r²SCAN run on Sn2Pt2Y [P-3m1, #164] finished: cell volume per atom = 22.7 A^3/atom
r²SCAN+rVV10 run on ZnTlAsS3 [Cmce, #64] finished: cell volume per atom = 23.4 A^3/atom
r²SCAN+rVV10 run on CrHgO2F4 [C2, #5] finished: cell volume per atom = 12.9 A^3/atom
r²SCAN+rVV10 run on CaCsAs [P4/nmm, #129] finished: cell volume per atom = 36.3 A^3/atom
PBE run on Ta4N5 [I4/m, #87] finished: cell volume per atom = 11.3 A^3/atom
r²SCAN+rVV10 run on Tl3BS3 [R3m, #160] finished: cell volume per atom = 25.3 A^3/atom; vs observed: Tl3BS3 (P21/m): volume = 24.98 Å³/atom (diffraction)
HSE06+D3 run on Zn2ScO2N [P-3m1] finished: cell volume per atom = 11.5 A^3/atom
r²SCAN run on PtYP [P-6m2, #187] finished: cell volume per atom = 19.0 A^3/atom
r²SCAN+U run on FeCuBi2O6 [R3, #146] finished: cell volume per atom = 12.1 A^3/atom
r²SCAN+rVV10 run on Pb2InBr5 [I4/mcm] finished: cell volume per atom = 30.6 A^3/atom
r²SCAN run on YKS2 [R-3m, #166] finished: cell volume per atom = 25.9 A^3/atom; vs observed: volume = 25.54 Å³/atom (293 K, diffraction)
r²SCAN+U run on UCeCaO6 [P3m1, #156] finished: cell volume per atom = 13.2 A^3/atom
r²SCAN run on ordered PtBr1.5Cl0.5 [P21, #4] finished: cell volume per atom = 28.0 A^3/atom
r²SCAN run on Ba3Tb8CdPd4O20 [P4/n] finished: cell volume per atom = 13.9 A^3/atom
r²SCAN run on LaBa2SbO6 [R-3, #148] finished: cell volume per atom = 16.2 A^3/atom
r²SCAN+rVV10 run on TaAg3S4 [I-42m, #121] finished: cell volume per atom = 21.5 A^3/atom
r²SCAN run on CsCl-type IrGa [Pm-3m] finished: cell volume per atom = 13.9 A^3/atom; vs observed: volume = 13.55 Å³/atom (diffraction)
PBE run on antiperovskite Sc3InN [Pm-3m] finished: cell volume per atom = 17.9 A^3/atom; vs observed: volume = 17.60 Å³/atom (diffraction)
optB86b-vdW run on BiSbBr6 [P312] finished: cell volume per atom = 34.3 A^3/atom
r²SCAN+rVV10 run on ScLaS3 [Pnma, #62] finished: cell volume per atom = 22.6 A^3/atom
PBEsol run on Al2CaSi2 [P-3m1, #164] finished: cell volume per atom = 20.6 A^3/atom; vs observed: volume = 21.11 Å³/atom (diffraction)
r²SCAN+U run on CrLiGeO4 [Pmc21, #26] finished: cell volume per atom = 9.5 A^3/atom
r²SCAN run on Ir2Sc [P63/mmc, #194] finished: cell volume per atom = 16.5 A^3/atom; vs observed: Ir2Sc (Fd-3m): volume = 16.53 Å³/atom (diffraction)
r²SCAN run on CaB2C2 [I4/mcm, #140] finished: cell volume per atom = 10.6 A^3/atom
r²SCAN run on ThLaN2 [R-3m, #166] finished: cell volume per atom = 17.9 A^3/atom
HSE06+D3 run on LuOAt [C2/m, #12] finished: cell volume per atom = 24.7 A^3/atom
PBE run on Th3CsAs4 [R-3m, #166] finished: cell volume per atom = 31.5 A^3/atom
r²SCAN+rVV10 run on AgNbTe2 [P63mc] finished: cell volume per atom = 24.8 A^3/atom
r²SCAN run on HgNa2S2 [Ibam, #72] finished: cell volume per atom = 24.1 A^3/atom
r²SCAN run on DyIrGe2 [Immm] finished: cell volume per atom = 18.9 A^3/atom
r²SCAN run on Ga3CuPr [I4mm, #107] finished: cell volume per atom = 18.6 A^3/atom; vs observed: volume = 18.58 Å³/atom (293 K, diffraction)
r²SCAN+rVV10 run on BiSnAsTe [F-43m, #216] finished: cell volume per atom = 28.8 A^3/atom